Computed values

crystal; symmetry; case; method; result; experiment
YCu7O12; Im-3; -; r2SCAN; "T_N 501 K; T_ord (mean field) 684 K; θ_CW -691 K; magnon energy bandwidth 357 meV; speed of the fastest magnons 110 km s⁻¹"; -
ZnAl2(SeO3)4; Pc; -; r2SCAN; "effective mass m_n* for electrons 11° away from [101] 1.4 m_e; electron effective mass along b 6.5 m_e; effective mass m_n* for electrons 12° away from [10−1] 16 m_e"; -
IrRhLa2P2O2; P-4m2, No. 115; -; r2SCAN; "interband ε_2 at 0.5 eV 8.1; interband ε_2 at 0.75 eV 6.0; interband ε_2 at 1 eV 5.9; interband ε_2 at 1.25 eV 4.5; interband ε_2 at 1.5 eV 3.3; interband ε_2 at 2 eV 4.6"; -
VAl2S4; C2/m, No. 12; -; r2SCAN; "shear modulus 47.6 GPa; elastic modulus 120 GPa; Poisson's ratio σ 0.26; mass density 3.21 g/cm³; bulk modulus −V(∂P/∂V) 81.9 GPa; universal anisotropy index A^U 0.73"; -
TlLiO; Pmmn, No. 59; -; r2SCAN+rVV10; "hole effective mass along the c axis 0.44 m_e; hole effective mass along a 2.0 m_e; m_h* along b 2.9 m_e"; -
Co3TaB2; Imma, No. 74; -; r2SCAN; "shear modulus 173 GPa; elastic modulus 432 GPa; Poisson's ratio σ 0.25; mass density 10.9 g/cm³; bulk modulus −V(∂P/∂V) 288 GPa; universal anisotropy index A^U 0.20"; -
lithium aluminate; P41212, No. 92; -; r2SCAN; average electron effective mass 0.50 m_e; -
CoTiP2O8; P1, No. 1; -; r2SCAN+U; volume 12.1 Å3/atom; -
La2CuInSe4; Cmcm; -; r2SCAN+rVV10; "electron effective mass along the a axis 0.38 m_e; electron effective mass along b 0.98 m_e"; -
SnAlPd14; P4/mmm, No. 123; Mössbauer signal from 119Sn nuclei; r2SCAN; "Sn isomer shift relative to CaSnO3 or SnO2 1.42 mm/s; quadrupolar splitting for Sn 0.22 mm/s; tin electric field gradient (V_zz) -2.69 ×10²¹ V/m²; quadrupole asymmetry parameter for tin 0.00"; -
Ga3Au2Mg4; P-1, No. 2; -; r2SCAN; "perceptual lightness L* 88; color coordinate a* -1; CIELAB b* 0.00; C* (CIELAB color) 1"; -
CuKP2O6; C2/c, No. 15; -; r2SCAN shifted to the HSE06 gap; "refractive index extrapolated to infinite wavelength 1.59; ion-clamped dielectric constant 2.53; refractive index n (λ = 589 nm) 1.61; optical anisotropy Δn in the long-wavelength limit 0.032; birefringence value (Δn) at λ = 589 nm 0.034; Abbe number V_d 59"; -
strontium hafnium sulfide; R3c, No. 161; -; r2SCAN shifted to the HSE06 gap; "index of refraction at 589 nm for light polarized perpendicular to the c-axis 2.96; refractive index at 589 nm for light polarized along c 3.01"; -
ZnHgCsCl5; C2/c, No. 15; -; r2SCAN+rVV10; E_f -1.45 eV atom⁻¹; -
Cu3IrNi12; P4/mmm, No. 123; -; r2SCAN; "occupation n_3d per Ni atom 8.8; occupied Ni 3d band center relative to the Fermi level -2.07 eV; occupation n_5d per Ir atom 8.1; occupied Ir 5d band center relative to the Fermi level -3.65 eV; occupation n_3d per Cu atom 9.7; occupied Cu 3d band center relative to the Fermi level -3.02 eV"; -
Pd7MnSb2; I4/mmm, No. 139; -; r2SCAN; "occupation n_3d per Mn atom 5.4; occupied Mn 3d band center relative to the Fermi level -3.02 eV; occupation n_4d per Pd atom 9.4; occupied Pd 4d band center relative to the Fermi level -3.03 eV; occupation n_5s per Sb atom 1.6; occupied Sb 5s band center relative to the Fermi level -10.20 eV"; -
FeLiGe2O6; C2/c, No. 15; -; r2SCAN+U; "conduction-band density-of-states effective mass 26 m_e; electron effective density of states (Nc) at 300 K 3.4e+21 cm⁻³; splitting between the lowest CB and the next like-spin CB 0.00 eV; hole effective mass 7.9 m_e; density-of-states mass m_d* for holes 10 m_e; N_V (300 K) 8.5e+20 cm⁻³"; -
Ga2AgSr2; C2/m, No. 12; -; r2SCAN; "perceptual lightness L* 79; color coordinate a* -4; CIELAB b* 6; C* (CIELAB color) 7"; -
Sc3C2Br; P63/mmc; -; r2SCAN; valence-band separation E_v1 − E_v2 0.00 eV; -
Li2Ag4P6O18·2H2O; P-1; -; HSE06; "calculated minimum direct energy gap 4.34 eV; bandgap calculated with spin–orbit coupling (SOC) 4.25 eV"; -
Rb2PtF4; P4/mmm; -; r2SCAN; "E_hull 44 meV/atom; E_coh 3.84 eV atom⁻¹; mass density 5.01 g/cm³; formation energy per atom including spin-orbit coupling -2.313 eV atom⁻¹"; -
YbCaK2P2; P-4m2, No. 115; -; r2SCAN+rVV10 shifted to the HSE06 gap; "refractive index extrapolated to infinite wavelength 2.37; ion-clamped dielectric constant 5.62; refractive index n (λ = 589 nm) 2.60; optical anisotropy Δn in the long-wavelength limit 0.105; birefringence value (Δn) at λ = 589 nm 0.223; threshold energy for direct absorption of 1 per micrometer 1.66 eV"; -
BeYCsTe3; Cmcm, No. 63; -; r2SCAN+rVV10; "calculated minimum direct energy gap 1.74 eV; bandgap calculated with spin–orbit coupling (SOC) 1.44 eV"; -
Cu3Pd2Eu; P6/mmm, No. 191; Mössbauer signal from 151Eu nuclei; r2SCAN; "Eu isomer shift δ (vs. EuF3) -5.0 mm/s; Eu quadrupole coupling constant 15.05 mm/s; europium electric field gradient (V_zz) 12.0 ×10²¹ V/m²; quadrupole asymmetry parameter for europium 0.00"; -
PuCoBaS3; Cmcm, No. 63; -; r2SCAN; DOS at E_F 0.25 per eV per atom; -
Ga2HgMg3Gd3; P-62m, No. 189; -; r2SCAN; volume 23.5 Å3/atom; -
Ni3CoSc2Si4; P-4m2, No. 115; -; r2SCAN; "average net Bader charge per Sc atom 1.64 e; average net Bader charge per Co atom -0.58 e; average net Bader charge per Ni atom -1.06 e; average net Bader charge per Si atom 0.12 e"; -
Sn3CuPd4Sr2; P-4m2, No. 115; Mössbauer signal from 119Sn nuclei; r2SCAN; average Mössbauer isomer shift (IS) referenced to CaSnO3 or SnO2 1.83 mm/s; -
ZnAg5; Cm, No. 8; -; r2SCAN; "average net Bader charge per Ag atom -0.06 e; average net Bader charge per Zn atom 0.29 e"; -
Nb2TiGe6; C222, No. 21; -; r2SCAN; "interband ε_2 at 3 eV 22; interband ε_2 at 5 eV 17"; -
paratellurite (tellurium dioxide); -; -; r2SCAN; "elastic constant C11 52.1 GPa; elastic constant C12 46.4 GPa; elastic constant C13 18.3 GPa; elastic constant C33 89.1 GPa; elastic constant C44 26.6 GPa; elastic constant C66 60.7 GPa"; C11 = 56 GPa (paratellurite, single crystal), C12 = 51.6 GPa (paratellurite, single crystal, 293 K), C13 = 22 GPa (tetragonal, single crystal), C33 = 105.1 GPa (paratellurite, single crystal, 293 K), C44 = 26.6 GPa (303 K, resonant ultrasound spectroscopy), C66 = 65.8 GPa (303 K, resonant ultrasound spectroscopy)
NpS2Cl2; C2/m, No. 12; -; r2SCAN+rVV10; "average net Bader charge per Np atom 2.12 e; average net Bader charge per S atom -0.41 e; average net Bader charge per Cl atom -0.65 e"; -